CuSnBi (R-3m, No. 166) was studied in DFT (LDA), where its computed Eg equals 0.00 eV. Eu₂CuAu₃Sn₄ (C222, No. 21) was studied in DFT (PBEsol), where its computed Eg equals 0.00 eV. YSc₂Al₂N₅ (C2/m, No. 12) (under biaxial strain of -0.5% in the (001) plane) was studied in hybrid DFT (HSE06), where its computed Eg equals 1.84 eV. BiN₂F₅ (Immm, No. 71) (under biaxial strain of +3% in the (100) plane) was studied in evGW0@r²SCAN, where its computed Eg equals 7.35 eV. Within MS-B86bl, MgCd₂Zn₆ (C2/m, No. 12) is found to have a computed Eg of 0.00 eV. Within r²SCAN0, Mg₈SeTe₇ (Pmm2, No. 25) (+4.5% [010] uniaxial strain, lateral dimensions fixed) is found to have a computed Eg of 3.76 eV. Within vdW-DF2, SO₂ (I4₁/amd, No. 141) is found to have a computed Eg of 0.00 eV. Be₈CoIrAl₂ (P-4m2, No. 115) (-1% [100] uniaxial strain) was studied in PBEsol0 (remark: doubtful: the k-points may have missed a band edge, or a crossing of bands), where its computed Eg equals 1.33 eV. Mo₄Pd₄AgAu₃ (C2, No. 5) was studied in DFT (PBEsol), where its computed Eg equals 0.00 eV. Within DFT (PBEsol), a 2D slab of WMoS₃Te (strained +1.6% along both in-plane axes) is found to have a computed Eg of 1.24 eV. Within EV93, AuPd₄NiSn₂ (Amm2, No. 38) is found to have a computed Eg of 0.00 eV. ZrTiO₄ (I-4m2, No. 119) was studied in DFT (LDA), where its computed Eg equals 2.15 eV. In experiments on ZrTiO4 (alloy, Pbcn), the band gap is 3.65 eV (diffuse reflectance at room temperature). Within GW (G0W0@r²SCAN), CdPb₄S₄Se (R3m, No. 160) (+2.25% [11-20] uniaxial strain) is found to have a computed Eg of 0.93 eV. Within GW (G0W0@r²SCAN), S (P2₁/c, No. 14) (under an applied pressure of 6 GPa) is found to have a computed Eg of 2.83 eV. As measured, S (Fddd) at ambient pressure has a band gap of 2.5 eV. Within BEEF-vdW, W₃SeS (Cmcm, No. 63) (at the lattice parameters of Nb₃SeS) is found to have a computed Eg of 0.00 eV. PbZrN2 (R-3m) was studied in evGW0@r²SCAN, where its computed Eg equals 0.29 eV. Within HSE12s, In2AsSb (Pmn21) is found to have a computed Eg of 0.00 eV. As measured, InAs0.50Sb0.50 (alloy, zinc blende, F-43m) has a band gap of 0.11 eV (film, 5 K, magneto-infrared transmission). Within hybrid DFT (HSE06), BaIrRh₂In₄ (R-3m, No. 166) is found to have a computed Eg of 0.00 eV. Within hybrid DFT (HSE06), WPb₃S₄Se₄ (R3m, No. 160) is found to have a computed Eg of 0.80 eV. Within DFT (PBEsol), HfZr2TiO8 (C222) is found to have a computed Eg of 2.99 eV. Within DFT (PBEsol), MnPtO₃ (R-3, No. 148) is found to have a computed Eg of 0.58 eV. MgCd₄Zn₃S₈ (P3m1, No. 156) (+1.6% [0001] uniaxial strain) was studied in hybrid DFT (HSE06), where its computed Eg equals 2.30 eV. Within hybrid DFT (HSE06), Ta₃W (Immm, No. 71) (applied [100]–[010] shear of +1.8%) is found to have a computed Eg of 0.00 eV. Within DFT (r2SCAN), Rh₂AuGe (Fm-3m, No. 225) is found to have a computed Eg of 0.00 eV.